revPBE gives the (1 1 0) face of rock-salt CaTe (d_slab = 11.1 Å) a theoretical smallest direct gap of 1.340 eV. DFT (PBEsol) predicts that the (11-20) face of Y2CoAgBi2 [R3m] (d_slab = 7.0 Å) has a surface energy of 1.07 J/m2. HSE06@PBE gives a 2D sheet of Sn3SSe5 [R3] (number of layers: 1) (remark: doubtful) an ionization energy of 6.56 eV. DFT (PBE) predicts that PbCaO2 [Pmma] has a volume of 16.8 Å³/atom. DFT (PBE) gives In_Ge (5-fold site) in LaIrGe3 [I4mm] (sublattice concentration 1/15) a density of states within about 0.4 eV of the Fermi level of 0.341 states/eV per atom. r2SCAN+rVV10 predicts that Mo2SSe3 [Cm] (remark: doubtful) has a mean electron mass of 0.58 m_e. PET-OMAD-S (machine-learned potential) gives NbC [P63/mmc] a volume of 10.9 Å³/atom. Experiment gives NbC (Fm-3m) a volume of 11.16 Å³/atom (diffraction). DFT (PBEsol) predicts that neutral V_Ge (site 1 of 2) in Ge3Si5 [Pmm2] (+1.5% biaxial strain in the (001) plane, 32-atom supercell) has a mean outward shift of the defect site's first shell of neighbours of -0.249 Å and a largest shift of a host atom of 0.286 Å. DFT (LDA) gives a (10-10) slab of CdO (≈12-Å-thick layer) an ionization energy of 5.91 eV. DFT (PBEsol) gives neutral Pd_i in NiAs-type PdTe (32-atom simulation cell) a density of states within about 0.4 eV of the Fermi level of 0.506 states/eV per atom. HSE06@PBE gives Ge2CO2 [I-4m2] a theoretical widest gap near the Fermi level of 2.683 eV and a theoretical gap between filled and empty levels of 2.683 eV. HSEsol gives vanadium at the hafnium position in a sheet of HfSTe (biaxial strain ε∥ = +2%, V doping level 8.33%) (remark: doubtful: the k-mesh, or the interpolation on it, may be too coarse) a theoretical widest gap near the Fermi level of 0.449 eV, a theoretical gap between filled and empty levels of 0.112 eV, a net spin moment of the cell of 5 μB and a largest spin moment on one atom of 2.535 μB. DFT (r2SCAN) gives CsCl-type MgLu a lattice constant a of 3.718 Å. Experimentally, MgLu (Pm-3m) has a = 3.7 Å (diffraction). DFT (PBEsol) predicts that the (0 1 0) face of C54 TiSi2 [Fddd] (d_slab = 4.1 Å) (remark: doubtful: it includes the strain energy of another functional's geometry) has a surface energy of 2.17 J/m2. hybrid DFT (HSE06) predicts that a 2D sheet of PdPtBrCl3 has an electron affinity of 4.50 eV. DFT (LDA) gives the (11-20) face of SrLaGe4 [P6/mmm] (d_slab = 8.7 Å) a density of states within about 0.2 eV of the Fermi level of 0.508 states/eV per atom.